Computed values

Q: What does GW (G0W0 from PBEsol) give for SnGeSi2O8 in P2/m (uniaxial [010] strain of +3%)?
A: The theoretical direct gap Eg,dir is 3.942 eV.

Task: estimate the LDA result for LaScAl2O6 in P4/mmm.
Answer: theoretical direct gap Eg,dir 2.434 eV

Task: estimate the HSE06@PBE result for InAlO3 in R3c (+1.5% uniaxial strain along [1-100], other dimensions held).
Answer: theoretical direct gap Eg,dir 3.928 eV

Task: estimate the HSE06 result for InGa2PAs2 in P3m1 (uniaxial [11-20] strain of +3%) (remark: doubtful: the step to a band edge, which was taken from another method's bands, may not hold here).
Answer: theoretical direct gap Eg,dir 0.295 eV

Q: What does HSE06@PBE give for LiLaW2O8 in I-4?
A: The theoretical direct gap Eg,dir is 5.965 eV.

Q: What does revTPSS give for TlInZr2O6 in Amm2?
A: The theoretical direct gap Eg,dir is 3.272 eV.

Task: estimate the r2SCAN result for t-HfO2.
Answer: theoretical direct gap Eg,dir 5.336 eV
When HfO2 (monoclinic, P21/c) is measured, the smallest direct gap is 5.61 eV (powder, 300 K, diffuse reflectance).

Task: estimate the WC result for Mg3NF3 in Pm-3m.
Answer: theoretical direct gap Eg,dir 3.710 eV